formula & symmetry & system & functional & remark & result & experiment \\
\hline
Si$_{2}$CGe & No. 160 & uniaxial [0001] strain of +3%, laterally clamped & GGA-PBE & - & density of states at the Fermi energy 0.231 states/eV per atom; mean magnitude of the group velocity on the Fermi surface 7.380 10⁵ m/s; E(ε) − E(0) 10.14 meV atom⁻¹; uniaxial stress σ (positive in tension) 6.872 GPa & - \\
4H-SiC & P63mc & - & HSE06@PBE & - & calculated E$_{gap}$ 3.19 eV & band gap = 3.3 eV (4H, indirect) \\
Lu$_{2}$SSe$_{2}$ & No. 187 & - & HSE06@PBE & - & calculated smallest direct gap 2.546 eV & - \\
platinum diarsenide (PtAs$_{2}$) & No. 164 & initialized in the C2/m phase & LDA & - & calculated E$_{gap}$ 0.00 eV & PtAs2 (Pa-3): band gap = 0.8 eV (polycrystal, thermal gap, approximate, sintered sample, from 700-1000 K data, resistivity vs temperature) \\
alpha-lithium metaaluminate & - & - & GGA-PBE & - & frequency of the lowest Γ-point optical mode (negative values denote imaginary frequencies) 230.8 cm-1; ⟨ε$_{∞}$⟩ 3.101 & - \\
PtSi & P63/mmc & at 12 GPa & r²SCAN & - & electronic density of states near the Fermi level (within about 0.2 eV) 0.298 states/eV per atom; mean magnitude of the group velocity on the Fermi surface 10.12 10⁵ m/s; enthalpy difference with respect to the Pnma structure 152.7 meV atom⁻¹ & - \\
Fe$_{3}$Co$_{2}$Ni & No. 164 & - & GGA-PBE & - & net magnetization 2.09 μB/atom & - \\
NbS$_{2}$Cl$_{2}$ & No. 12 & - & r2SCAN+D3(BJ) & - & volume per atom 21.5 Å³/atom & volume = 21.90 Å³/atom (diffraction) \\
Ti$_{5}$S$_{8}$ & No. 12 & (001) plane strained biaxially by -1.2% & SevenNet-0 (machine-learned potential) & - & volume per atom 18.0 Å³/atom & - \\
ordered Cd$_{0.5}$Zn$_{0.5}$WO$_{4}$ & No. 3 & +3% equibiaxial strain in (010), other strain components zero & HSE06@PBE & - & calculated E$_{gap}$ 4.69 eV & - \\
Ga & Cmce & +0.5% biaxial strain in the (100) plane & GGA-PBEsol & doubtful: the k-mesh, or the interpolation on it, may be too coarse & cell length a 4.517 Å; density 5.942 g/cc; mean distance to the closest neighbouring atom 2.497 Å; smallest first-neighbour distance of gallium 2.497 Å; maximum first-shell Ga–neighbour separation r$_{max}$ 2.783 Å; out-of-plane strain normal to (100) -0.665 % & Ga (Cmce): a = 4.521, b = 7.662, c = 4.527 Å (293 K, on the paper's own axes); unstrained Ga (Cmce): density = 5.94 g/cm³ \\
Cs$_{2}$AgScCl$_{6}$ & No. 225 & - & GGA-PBE & without LO-TO splitting & ω$_{max}$(Γ) 277 cm-1 & - \\